Calculated properties

| compound | symmetry | case | theory | atomic volume [A^3/atom] | experimental value |
|---|---|---|---|---|---|
| Ga2InBN4 | Pm | - | HISS | 10.6 | - |
| ZnHg2Cd2S5 | I-4m2 | -1% biaxial strain in the (001) plane | DFT-PBEsol | 23.6 | - |
| D019 Co3W | - | -2% uniaxial strain along [0001] | EAM (force field) | 12.0 | unstrained Co3W (P63/mmc): volume 11.69 Å³/atom (diffraction) |
| 33R-SiC | R3m | +1.5% biaxial strain in the (0001) plane | DFT-r2SCAN | 10.6 | unstrained SiC (P3m1): volume 10.34 Å³/atom (diffraction) |
| Sc2TiNbGe2 | P-4m2 | - | MACE-MPA-0 (machine-learned potential) | 18.5 | - |
| HgMg3S4 | P-43m | - | PBEsol+D4 | 22.8 | - |
| Ta2Si3C4Ge | I-4m2 | -1.5% biaxial strain in the (110) plane | DFT-r2SCAN | 13.5 | - |
| Zn3Co6Si2Ge | Cmmm | -2% biaxial strain in the (001) plane | SevenNet-0 (machine-learned potential) | 11.5 | - |
| AlAgSe2 | P42/m | - | vdW-DF3-opt1 | 27.7 | AlAgSe2 (I-42d): volume 23.83 Å³/atom (diffraction) |
| V4TaHf | F-43m | - | DFT (LDA) | 14.7 | - |
| Sn2MoHfS8 | C2/m | at 2 GPa | DFT-PBEsol | 21.2 | - |
| SnCdCu2S2Se2 | C2 | +1.5% biaxial strain in the (001) plane | DFT (LDA) | 22.0 | - |